Computed values

Formula; Symmetry; System; Method; Remark; Calculated band gap [eV]; measured
ordered Ga1.5Al0.5O3; Cm, monoclinic; -1.5% biaxial strain in the (001) plane; RPBE; -; 2.95; Ga1.5Al0.5O3 (alloy, monoclinic beta, C2/m): band gap = 5.15 eV (film, XPS energy loss onset)
alpha-alane (AlH3); -; -; HSE06@PBE; -; 3.25; optical gap = 3.72 eV (powder, UV-vis diffuse reflectance absorption edge)
Y2O3; P6/mmm, hexagonal; started as P321; LDA; -; 1.67; Y2O3 (Ia-3): band gap = 5.8 eV
SnAsF; F-43m, cubic; at 6 GPa; r²SCANh; doubtful: the run may have ended in a false, metastable or unconverged electronic or spin state; 0.26; -
ordered MoS0.5Te1.5; P3m1, trigonal; -; PBE0; -; 1.27; -
TaAgCo2; P4/mmm; on the lattice of TaRuCo2; PBEsol; -; 0.00; -
PdSeTe; P3m1, trigonal; -; vdW-DF-C09; -; 0.00; -
In2GaSb2As; P3m1, trigonal; -; PBE; -; 0.00; -